First-principles data

Rb2KTeH (P4/mmm), Bi substituting for Te, 1 in 8 | DFT (r2SCAN) | substitution energy: 2.61 eV
EuRhAl4Si2 (P4/mmm) | DFT (PBEsol) | volume: 17.6 Å³/atom; vs experiment: volume 18.07 Å³/atom (295 K, diffraction)
Cr3Ir (Pm-3n) | DFT (PBEsol) | density of states within about 0.4 eV of the Fermi level: 1.359 states/eV per atom
PdCuGaO4 (Imma) | r²SCAN-L | calculated gap between filled and empty levels: 0.160 eV
SnGa2O4 (Ama2) | v2-sregTM | calculated widest gap near the Fermi level: 3.156 eV | calculated gap between filled and empty levels: 3.156 eV
ScVF6 (Fm-3m), neutral V-on-Sc antisite, 32-atom cell | DFT (r2SCAN) (remark: doubtful: the cells may be in different spin or electronic states, so their differences needn't come from the stated change) | density of states within about 0.4 eV of the Fermi level: 0.434 states/eV per atom
Y3Ni2Zn intermetallic (P4/mmm) | MS0 | density of states within about 0.2 eV of the Fermi level: 0.708 states/eV per atom
TiTaCo4Pt2 intermetallic (Pmm2), neutral Co-site vacancy (V_Co) (site 1 of 4), 32-atom simulation cell | r²SCAN+rVV10 (remark: doubtful) | density of states within about 0.4 eV of the Fermi level: 0.494 states/eV per atom | spin polarisation near the Fermi level: -59.60 % | net spin moment of the cell: 10.01 μB | largest spin moment on one atom: 1.528 μB
V4Al3 (I4/mmm) | DFT (PBEsol) | lowest optical phonon at the zone centre (negative if imaginary): 145.9 cm⁻¹
BaPbO3 (Imma), N substituting for O (5-fold site), 1 in 18 | r²SCAN+rVV10 | net spin moment of the cell: 1 μB | largest spin moment on one atom: 0.847 μB
wurtz-stannite CdAg2SiS4, Bi-on-Si substitution (Bi_Si), 1 in every 4 substituted | DFT (r2SCAN) | net spin moment of the cell: 1 μB | largest spin moment on one atom: 0.184 μB
HfPdAgAl intermetallic (F-43m) | MS-PBEl | formation energy: -0.56 eV/atom
potassium gold silver oxide (K2AuAgO4) (Amm2), (010) surface plane, slab thickness = 6.4 Å | DFT (PBEsol) | ionization energy: 4.01 eV
hafnium platinum silicide (HfPtSi) (P21/m) | r²SCAN+SOC | density of states within about 0.4 eV of the Fermi level: 0.251 states/eV per atom
platinum tantalum niobium telluride (PtTaNbTe6) (Cm) | DFT-LDA (remark: doubtful: it includes the strain energy of another functional's geometry) | energy of mixing from PtNb2Te6 and PtTa2Te6 in the C2/m structure: -0.045 meV/atom
Ti2Si3C5 (Cm) | DFT (PBEsol) | formation energy: -0.11 eV/atom
Sc4ZrRh intermetallic (C2/m) | DFT (PBEsol) | volume: 20.8 Å³/atom
CsBC2F8 (P21/m), (010) surface plane, slab thickness = 7.5 Å | hybrid DFT (HSE06) | surface energy: 0.07 J/m2
MgKSbCl6 (P312), (11-20) surface plane, slab thickness = 10.0 Å | PET-OMAD-S+D3(BJ) (machine-learned potential) | surface energy: 0.31 J/m2
CoNiCuAl2 intermetallic (P3m1), neutral Cu-site vacancy (V_Cu), 30-atom simulation cell | DFT (r2SCAN) | density of states within about 0.4 eV of the Fermi level: 0.590 states/eV per atom
Hf2ZrTiS8 (P3m1), neutral Hf vacancy (site 1 of 2), 36-atom cell | r²SCANh | calculated widest gap near the Fermi level: 1.229 eV | calculated gap between filled and empty levels: 1.229 eV
PbLaSbO6 (P312) | DFT (r2SCAN) | lattice constant a: 5.470 Å | lattice constant c: 5.180 Å
GeS2 (Fdd2), (100) surface plane, slab thickness = 11.9 Å | N12-SX (remark: doubtful: the cells may differ in a second way, such as a distortion that only some of them made, so their differences needn't come from the stated change) | ionization energy: 6.83 eV
IrCuAl2 intermetallic (Cmme), (110) surface plane, slab thickness = 8.6 Å | DFT-LDA | work function: 4.96 eV
Hf2CrIn intermetallic (P4/mmm) | DFT (r2SCAN) (remark: without LO-TO splitting) | highest zone-center phonon frequency: 219 cm-1
Ba2OFAt (C2/m), Na-on-Ba substitution (Na_Ba) (5-fold site), 1 in every 12 substituted | DFT (PBEsol) | net spin moment of the cell: 0.999 μB | largest spin moment on one atom: 0.285 μB
Hg2Mg2SeS3 (Pm) | mBEEF | energy of mixing from MgHgSe2 and MgHgS2 in the Pmn21 structure: 16.68 meV/atom
Sc4Pt3Ag intermetallic (R-3m), neutral Pt-site vacancy (V_Pt) (14-fold site), 32-atom cell, chemical potentials of the pure elements | PET-OMat-S (machine-learned potential) | formation energy: 2.70 eV
Cd2MgSSe2 (Imm2) | DFT (PBEsol) | elastic Debye temperature: 209.2 K
rubidium cadmium indium chloride (RbCdInCl6) (P312) | DFT-LDA (remark: doubtful) | hole mass (harmonic mean over directions): 6.437 m_e
strontium mercury germanide (Sr2HgGe) (Fm-3m), (110) surface plane, slab thickness = 8.2 Å | hybrid DFT (HSE06) | calculated band gap: 0.00 eV
BaMgAu2Ga (I-4m2), neutral Mg-on-Au antisite, 25-atom cell, from the pure elements | r²SCAN+D3(BJ) | formation energy: 1.48 eV